With HSE06, we obtain for CaLaAlO4 (No. 63) a calculated electronic band gap of 4.8 eV. With HSE06, we obtain for B3 magnesium telluride a calculated electronic band gap of 3.3 eV. Experiment gives MgTe (F-43m) a band gap of 3.67 eV (2 K). With r2SCAN+rVV10, we obtain for Ga8SbAs7 (P-42m) a calculated electronic band gap of 0.8 eV. With HSE06, we obtain for CdRh2S4 (No. 227) a calculated electronic band gap of 1.9 eV. Calculations on fluorite zirconia with an optimally tuned hybrid with spin-orbit coupling yield a calculated electronic band gap of 5.4 eV. Measurements on ZrO2 (Fm-3m) find a band gap of 5.8 eV (cubic fluorite, indirect). With HSE06, we obtain for MgFe2Mo2O8Cl2 (C2/m) a calculated electronic band gap of 2.5 eV. Calculations on LaFeRhSi2 (No. 119) with r²SCAN yield a calculated electronic band gap of 0.0 eV. Calculations on BaNb2O6 (C2221) with r2SCANh yield a calculated electronic band gap of 4.3 eV. In experiments on it, the band gap is 3.77 eV (powder, diffuse reflectance). With r2SCAN+rVV10, we obtain for KAgCO3 (potassium silver carbonate) (No. 73) a calculated electronic band gap of 2.7 eV. With r2SCAN+U+rVV10, we obtain for MgV2O5 (No. 63) a calculated electronic band gap of 2.2 eV. With HSE06, we obtain for β-gallium oxide a calculated electronic band gap of 4.2 eV. When it is measured, the band gap is 4.85 eV (β, approximate). With r²SCAN, we obtain for TaMo3Ga2C2 (No. 156) a calculated electronic band gap of 0.0 eV. Calculations on Ag2CdSnTe3S (No. 8) with HSE06 yield a calculated electronic band gap of 0.6 eV. With PBE0, we obtain for CsCl-type magnesium oxide a calculated electronic band gap of 5.0 eV. Experimentally, MgO (rock-salt, Fm-3m) has a band gap of 7.8 eV (approximate). With HSE06, we obtain for ordered ZnGeAs1.5P0.5 (No. 5) a calculated electronic band gap of 1.4 eV. With r2SCAN+U, we obtain for SrCaCu(PO4)2 (No. 2) a calculated electronic band gap of 1.9 eV.